Calculated properties

formula, symmetry, system, theory, remark, result, experiment
Sn₄SSe₃, "P1̄, no. 2", -, HSE06, "doubtful: the step to a band edge, which was taken from another method's bands, may not hold here", calculated band-gap energy 0.00 eV, "Sn4SSe3 (alloy, Pnma): band gap = 0.94 eV (300 K)"
WMoS₄, "P6̄m2, no. 187", under biaxial strain of +1% in the (0001) plane, PET-OMat-S+D3(BJ) (machine-learned potential), -, atomic volume 17.8 Å3/atom, -
CsCaBr3, P63/mmc, -, PBE, doubtful: it includes the strain energy of another functional's geometry, E_f -2.08 eV/atom, -
FePd₆Ag, "P4/mmm, no. 123", -, PET-OMat-S (machine-learned potential), -, atomic volume 15.3 Å3/atom, -
Cd₃ZnTe₄, "Cm, no. 8", under biaxial strain of -1.5% in the (001) plane, r2SCAN, -, largest Cd–ligand distance in the first coordination shell 2.849 Å; ε_zz (z normal to the (001) plane) 1.587 %, -
K₂PtCl₄, "P4/mmm, no. 123", -, r2SCAN, -, ρ_calc 3.376 g/cm^3; nearest-neighbor distance averaged over all atoms 2.578 Å; unit cell dimension a 7.033 Å; lattice parameter c 4.128 Å; average nearest-neighbor distance at the 4-coordinate Pt site 2.315 Å, "density = 3.305 g/cm³, a = 7.004 Å (tetragonal)"
ZrAg₅Sn₂, "Pmm2, no. 25", under biaxial strain of +1% in the (100) plane, PET-OMAD-S (machine-learned potential), doubtful: it relaxed to a cell whose proportions differ from the given one's by over 8%, atomic volume 18.9 Å3/atom, -
NbHfSe₂Te₂, "P6̄m2, no. 187", under 3 GPa pressure, PW91, -, D(E) averaged from about 0.2 eV below to about 0.2 eV above E_F 0.732 states/eV per atom, -
RuIr₅, "C2/m, no. 12", -, LDA, -, calculated band-gap energy 0.00 eV, -
ZrSi₂, "Cmcm, no. 63", -, PBE, -, D(E) averaged from about 0.2 eV below to about 0.2 eV above E_F 0.238 states/eV per atom; G_Hill 94.71 GPa; VRH Young's modulus 227.1 GPa; VRH Poisson's ratio 0.199; polycrystalline P-wave velocity 7.203 km/s; transverse acoustic velocity v_T in polycrystalline form 4.416 km/s, "Young's modulus = 270 GPa (orthorhombic), Poisson's ratio = 0.22"
Na2TaNbO6, R3, +1.5% biaxial strain in the (0001) plane, PET-OMat-S (machine-learned potential), -, atomic volume 13.7 Å3/atom, -
ZnI₂, "P4₂/nmc, no. 137", -, HSE06, -, calculated minimum vertical band gap 3.472 eV, ZnI2 (I41/acd): band gap = 4.75 eV
CuGaSSe, "Cc, no. 9", "ε_biax = +2.4% in the (100) plane, all other strains zero", AM05+U, -, electron effective mass m* 0.12 m_0, -
W₂Mo₂Se₇Te, "P3m1, no. 156", -, PBE+D3(BJ), -, electron effective mass m* 0.52 m_0, -
Ge₃Si₃N₈, "Pm, no. 6", "ε_biax = +2.25% in the (001) plane, all other strains zero", PBEsol, doubtful, energy relative to the unstrained structure 17.26 meV/atom, -
TaWRe, "Amm2, no. 38", -, MACE-MPA-0 (machine-learned potential), -, G_Hill 135.1 GPa; VRH Young's modulus 359.0 GPa; VRH Poisson's ratio 0.328; polycrystalline P-wave velocity 5.315 km/s; transverse acoustic velocity v_T in polycrystalline form 2.687 km/s; Debye temperature Θ_D from the average sound velocity 353.7 K, -
WPt, "Pmma, no. 51", -, SCAN, -, calculated band-gap energy 0.00 eV, -
beta-Sn, -, under biaxial strain of -3% in the (001) plane, PBE+SOC, -, calculated band-gap energy 0.00 eV, "unstrained Sn (I41/amd): band gap = 0 eV (a metal, no gap)"
ZrSiC₂, "P6₃mc, no. 186", -, HSE03, -, calculated minimum vertical band gap 1.138 eV, -
Sn₃C₂Ge, "Cmc2₁, no. 36", -, TPSS, -, D(E) averaged from about 0.4 eV below to about 0.4 eV above E_F 0.273 states/eV per atom, -
CaAg₅, "P6/mmm, no. 191", at the lattice parameters of SrAg₅, AM05, -, electronic DOS g(E_F) 0.387 states/eV per atom, -
TaCo2, Fd-3m, +0.5% biaxial strain in the (111) plane, EAM (force field), -, energy relative to the unstrained structure 0.627 meV/atom; half-trace of the in-plane stress tensor (compression negative) 1.532 GPa, -
MgZnO2, P3m1, -0.8% biaxial strain in the (0001) plane, rigid-ion Morse (force field), -, atomic volume 11.8 Å3/atom, -
wurtzite SiGe, "P6₃mc, no. 186", -, HSE06, -, calculated minimum vertical band gap 1.117 eV, -